bismuth zinc titanate in Pmm2 / HSE06+D3 / net magnetic moment μ: 0.00 μ_B/atom
RbBaTl<sub>4</sub> in P6/mmm / DFT (r2SCAN) / volume per atom: 37.7 Å3/atom
RaBaTh2O6 in Fm-3m / hybrid DFT (HSE06) / calculated electronic band gap: 4.49 eV
BaFeO3 in Cm / r2SCAN+U / maximum local moment m<sub>max</sub>: 3.75 Bohr magnetons / magnetic polarization J: 0.00 T / min(E<sub>non</sub>-FM) − E<sub>FM</sub>: -37 meV per magnetic atom; vs experiment: BaFeO3 (cubic perovskite, Pm-3m): saturation moment per atom 0.7 μB (powder, in a saturating field, magnetisation)
NaAc2ReO6 in Fm-3m / DFT (r2SCAN) / volume per atom: 13.5 Å3/atom
Ruddlesden-Popper Sr<sub>2</sub>HfO<sub>4</sub> / G0W0@r2SCAN / minimum direct G0W0 band gap (r2SCAN starting point): 6.08 eV / direct QP gap minus fundamental QP gap (G_0W_0 from r2SCAN): 0.22 eV
CsKSe in Pnma / hybrid DFT (HSE06) / calculated electronic band gap: 3.19 eV
ThICl<sub>3</sub> in I2<sub>1</sub>2<sub>1</sub>2<sub>1</sub> / r2SCAN+rVV10 / E<sub>f</sub>: -2.24 eV atom⁻¹
Fe<sub>3</sub>GaO<sub>6</sub> in Pc / DFT (r2SCAN) / ρ: 5.58 g/cm³ / energy above the lowest-energy combination of other phases: 25 meV/atom / crystal binding energy relative to isolated atoms: 5.15 eV atom⁻¹
KDy<sub>2</sub>NiO<sub>5</sub> in Immm / r2SCAN+U / E<sub>f</sub>: -2.77 eV atom⁻¹
CeEu2AuO6 in P-1 / DFT (r2SCAN) / E<sub>f</sub>: -2.70 eV atom⁻¹
Ti<sub>6</sub>BiSb in P-4m2, without spin polarization / DFT (PBE) / ρ: 7.03 g/cm³ / crystal binding energy relative to isolated atoms: 4.86 eV atom⁻¹ / density of states at the Fermi level: 1.91 per eV per atom
L-SbOF in Pnma / r2SCAN+rVV10 / calculated electronic band gap: 3.43 eV
Rb<sub>2</sub>GeO<sub>3</sub> in C2/c / r2SCAN+U / net magnetic moment μ: 0.00 μ_B/atom
CoCuSb<sub>2</sub> in P-3m1 / DFT (r2SCAN) (remark: the magnetic order is undecided) / maximum local moment m<sub>max</sub>: 0.25 Bohr magnetons / magnetic polarization J: 0.04 T / modulus of the electron spin polarization P(E<sub>F</sub>): 19 % / min(E<sub>non</sub>-FM) − E<sub>FM</sub>: 2 meV per magnetic atom
CsZn₄Sb₃ in P4/mmm / DFT (r2SCAN) / net magnetic moment μ: 0.00 μ_B/atom
strontium fluoride in P4/nmm / DFT (r2SCAN) / ρ: 4.63 g/cm³ / energy above the lowest-energy combination of other phases: 81 meV/atom / crystal binding energy relative to isolated atoms: 5.34 eV atom⁻¹; vs experiment: SrF2 (Fm-3m): density 4.2 g/cm³, cohesive energy 5.3 eV per atom
KAgS in I4/mmm / DFT (PBE) / E<sub>f</sub>: -0.71 eV atom⁻¹
La<sub>2</sub>AuP<sub>2</sub>O in C2/m / r2SCAN+rVV10 / net magnetic moment μ: 0.00 μ_B/atom
K<sub>2</sub>BaPtSe<sub>5</sub> in P2<sub>1</sub>/m / hybrid DFT (HSE06) / calculated smallest direct gap: 1.99 eV
TaV<sub>4</sub>N<sub>5</sub> in P-6m2 / DFT (r2SCAN) / volume per atom: 9.0 Å3/atom
Ag<sub>2</sub>ZrCl<sub>6</sub> in P-31c / r2SCAN+rVV10 / ρ: 3.92 g/cm³ / energy above the lowest-energy combination of other phases: 7 meV/atom / crystal binding energy relative to isolated atoms: 3.74 eV atom⁻¹
NH<sub>3</sub>Br in Cm / rev-vdW-DF2 / ρ: 1.81 g/cm³
cobalt chloride in Fm-3m / r2SCAN+rVV10 / net magnetic moment μ: 0.00 μ_B/atom